DFT results

| crystal | space group | system | experiment | theory | remark | calculated smallest direct gap [eV] |
|---|---|---|---|---|---|---|
| Cd2ZnTe3 | I-4m2 | - | - | HSE | - | 1.743 |
| 2H epsilon-gallium(II) selenide | - | atomically thin sheet, 4L | bulk GaSe (2H epsilon layered hexagonal, P-6m2): smallest direct gap = 2.02 eV (300 K, optical absorption) | HSE06@PBE | - | 1.780 |
| (100) zirconium titanate surface | Pmn21 | 7.8 Å thick film | bulk ZrTiO4 (alloy, Pbcn): band gap = 3.65 eV (diffuse reflectance at room temperature) | HSE | - | 5.543 |
| Sb4SSeTe4 | Cm | atomically thin sheet, 2L | - | GLLB-SC | - | 0.675 |
| (100) aluminium tantalate surface | C2/m | 17.4 Å thick film | - | r²SCAN | - | 4.342 |
| tetragonal bismuthyl iodide | P4/nmm | atomically thin sheet, thickness 1 layer | bulk BiOI (P4/nmm): smallest direct gap = 1.94 eV (298 K, optical absorption) | r2SCAN+D3(BJ) | - | 2.349 |
| In2O3 | Pbcn | (010) surface, 5.6 Å film | bulk In2O3 (bixbyite, Ia-3): band gap = 2.9 eV (direct) | HSE06@PBE | - | 1.889 |
| zinc-blende CdSe | F-43m | (110) surface, 8.6 Å film | bulk CdSe (zincblende, F-43m): band gap = 1.7 eV (300 K) | GGA-PBEsol | - | 1.352 |
| (110) germanium(IV) selenide surface | I-42d | 15.0 Å thick film | bulk GeSe2 (P21/c): band gap = 2.5 eV (crystalline) | HSE | - | 2.346 |
| In2GaP2As | Imm2 | - | - | r²SCAN | - | 0.967 |
| (110) silicon dioxide surface | I-4 | 6.3 Å thick film | bulk SiO2 (P42/mnm): optical gap = 8.75 eV (single crystal, 290 K, optical absorption threshold) | PBE+D3 | - | 3.507 |
| (100) Cd3SeTe2 surface | Imm2 | 4.5 Å thick film | - | HSE06@PBE | - | 2.708 |
| (11-20) NaSbTe2 surface | P3m1 | 15.6 Å thick film | bulk NaSbTe2 (alloy, Fm-3m): band gap = 0.47 eV | HSE06@PBE | doubtful: the cells may differ in a second way, such as a distortion that only some of them made, so their differences needn't come from the stated change | 1.434 |
| MoSSe | Cm | atomically thin sheet, 2L | - | HSE06@PBE | - | 1.903 |
| (010) CsHClF surface | Ima2 | 6.9 Å thick film | - | DFT-LDA | - | 4.838 |
| (11-20) SrLi4CTe surface | R3m | 6.4 Å thick film | - | GGA-PBEsol | doubtful: the cells may differ in a second way, such as a distortion that only some of them made, so their differences needn't come from the stated change | 0.223 |
| HfSnO4 | Pnc2 | (010) surface, 7.3 Å film | - | r²SCAN | - | 2.895 |
| SnSiGe2 | P3m1 | (11-20) surface, 6.1 Å film, hydrogen-capped | - | DFT-LDA | - | 2.050 |
| (100) PbCdS2 surface | Pmn21 | 7.7 Å thick film | - | GGA-PBEsol | - | 1.594 |
| cadmium(II) chloride | R-3m | atomically thin sheet, thickness 1 layer | bulk CdCl2 (R-3m): band gap = 6.4 eV (single crystal, near-normal-incidence reflectance) | PBE0@PBE | - | 6.027 |
| SnPtS4 | C2/m | atomically thin sheet, 2L | - | PBE0@PBE | - | 2.753 |
| AgBP2S6 | C2 | sheet, 3 layers | - | HSE06@PBE | - | 2.168 |
| ilmenite-type ZnTiO3 | R-3 | (0001) surface, 9.2 Å film | bulk ZnTiO3 (R-3): band gap = 3.1 eV | DFT-LDA | - | 3.252 |
| BeCdHgSe3 | P3m1 | - | - | HSE | - | 1.162 |